Task: estimate the r²SCAN result for K₂AgSb (Cmcm) (uniaxial strain ε = -2.25% along [100]) (remark: without LO-TO splitting).
Answer: highest phonon wavenumber at q = 0 (without LO–TO splitting) 191 cm^-1

Q: What does PBEsol give for Lu₄O (Pm-3m)?
A: The E_form is -1.1 eV/atom.

Task: estimate the HSE06+BSE result for K₂HfF₄BrCl (Cm).
Answer: binding energy Eb of the lowest-energy direct exciton 2.260 eV, lowest dipole-allowed exciton energy 4.781 eV and BSE refractive index at 589 nm 1.703

Q: What does PBEsol give for TlNaCu₂Se₂ (P-3m1)?
A: The E_form is -0.4 eV/atom.

Task: estimate the BEEF-vdW result for 1T-TaSe₂ (uniaxial strain ε = +1.6% along [11-20]).
Answer: minimum optical phonon frequency ω_min at the Γ point (imaginary modes negative) 134.4 cm^-1

Q: What does MACE-MPA-0 (machine-learned potential) give for LaScSbTe (R3m)?
A: The elastic stiffness constant C44 is 43.83 GPa, the Poisson's ratio from the Hill-averaged bulk and shear moduli is 0.272, the aggregate compressional wave velocity VP is 3.980 km s⁻¹, the shear sound speed (polycrystalline) is 2.228 km s⁻¹ and the elastic Debye temperature θD is 237.8 K.

Task: estimate the HSE06 result for Ga₄NAs₃ (Amm2).
Answer: volume 20 Å³/atom

Task: estimate the PBEsol result for Mg₃IrNi₂In₃ (P-62m).
Answer: minimum optical phonon frequency ω_min at the Γ point (imaginary modes negative) 75.13 cm^-1

Q: What does PBEsol+DMFT give for NiCuTe (F-43m)?
A: The largest long-lived d-shell local moment in the paramagnetic state is 0.075 Bohr magnetons, the highest instantaneous on-site magnetic moment of the d electrons is 0.928 Bohr magnetons and the quasiparticle mass enhancement is 1.206.

Q: What does HSE06 give for LaAuMgSb₂ (P3m1) (remark: without LO-TO splitting)?
A: The highest phonon wavenumber at q = 0 (without LO–TO splitting) is 254 cm^-1.

Q: What does LDA give for Zn3Al5 (Cmmm)?
A: The E_form is 0.0 eV/atom.

In experiments on LiIO3 (P63) at ambient pressure, the volume is 13.44 Å³/atom (diffraction).
Task: estimate the LDA result for LiIO3 (P63) (at 10 GPa).
Answer: volume 11 Å³/atom

Task: estimate the PBEsol result for Rb₂MoOBr₅ (I4mm) (cell parameters taken from Cs₂MoOBr₅).
Answer: maximum atom-resolved spin moment 0.437 Bohr magnetons

Q: What does vdW-DF3-opt1 give for ordered Mg₂Ta₀.₅Nb₀.₅N₃ (C2)?
A: The volume is 12 Å³/atom.

Q: What does PBE0 give for BeHg₄Se₅ (I-4) (biaxial ε∥ = -1%, (001) plane)?
A: The calculated min. direct gap is 1.154 eV.

Q: What does rVV10 give for NbZrS₂Te₂ (Cm)?
A: The minimum optical phonon frequency ω_min at the Γ point (imaginary modes negative) is 78.60 cm^-1.

Task: estimate the HSE06 result for ThCr2Si2-type LaCo2Si2 (I4/mmm).
Answer: calculated band gap Eg 0.0 eV

Measurements on Mg0.5Zn0.5O (alloy, P63mc) find a band gap of 4.5 eV (film).
Q: What does HSE06 give for ordered Mg₀.₅Zn₀.₅O (Pmmn)?
A: The calculated band gap Eg is 4.2 eV.

Q: What does bond-order (force field) give for CdSe (P4₂/mnm) (sheared by +3.6% between the [110] and [001] axes)?
A: The minimum optical phonon frequency ω_min at the Γ point (imaginary modes negative) is 23.05 cm^-1.

Q: What does HSE06 give for InGa2N2As (Cm)?
A: The calculated band gap Eg is 0.0 eV.

Q: What does EAM (force field) give for AgAl5 (Pmmm) (remark: without LO-TO splitting)?
A: The highest phonon wavenumber at q = 0 (without LO–TO splitting) is 281 cm^-1.

Q: What does PBE0-1/3 give for B₄NPAs₂ (P-4m2)?
A: The calculated band gap Eg is 2.5 eV.

Q: What does r2SCAN+D3(BJ) give for SeS₂ (C2) (uniaxial strain ε = +1% along [010])?
A: The volume is 26 Å³/atom.

Task: estimate the PBEsol result for Nb₄CuGa (I422).
Answer: minimum optical phonon frequency ω_min at the Γ point (imaginary modes negative) 109.6 cm^-1

In experiments on unstrained Al4C3 (R-3m), the refractive index is 2.7 (at 589 nm, single value).
Task: estimate the r²SCAN result for rhombohedral Al4C3 (R-3m) (+5.4% shear strain between [0001] and [11-20]).
Answer: minimum optical phonon frequency ω_min at the Γ point (imaginary modes negative) 171.7 cm^-1, average electronic part of the relative permittivity 7.294 and long-wavelength index of refraction (isotropic average) 2.701

Task: estimate the AM05 result for Be4ZrTi (Immm) (+1% biaxial strain in the (001) plane).
Answer: D(E) averaged from about 0.2 eV below to about 0.2 eV above EF 0.581 states/eV per atom

Task: estimate the PET-OMat-S (machine-learned potential) result for half-Heusler TaPtGa.
Answer: minimum optical phonon frequency ω_min at the Γ point (imaginary modes negative) 170.6 cm^-1

Task: estimate the AM05 result for AlInSi₂O₇ (C2).
Answer: reciprocal of the direction-averaged inverse hole effective mass 2.279 m_e

Task: estimate the PET-OMAD-S (machine-learned potential) result for Mg₂AgInSe₄ (I-42m).
Answer: E_form -0.8 eV/atom

Task: estimate the HSE06 result for ordered YZrGe₀.₅Si₀.₅ (P4mm).
Answer: D(E) averaged from about 0.2 eV below to about 0.2 eV above EF 0.526 states/eV per atom

Q: What does MACE-MPA-0 (machine-learned potential) give for HfTi₂Pt₉ (P-3m1)?
A: The E_form is -0.9 eV/atom.

Q: What does r²SCAN give for NiPtAl₂ (P4/mmm)?
A: The volume is 13 Å³/atom.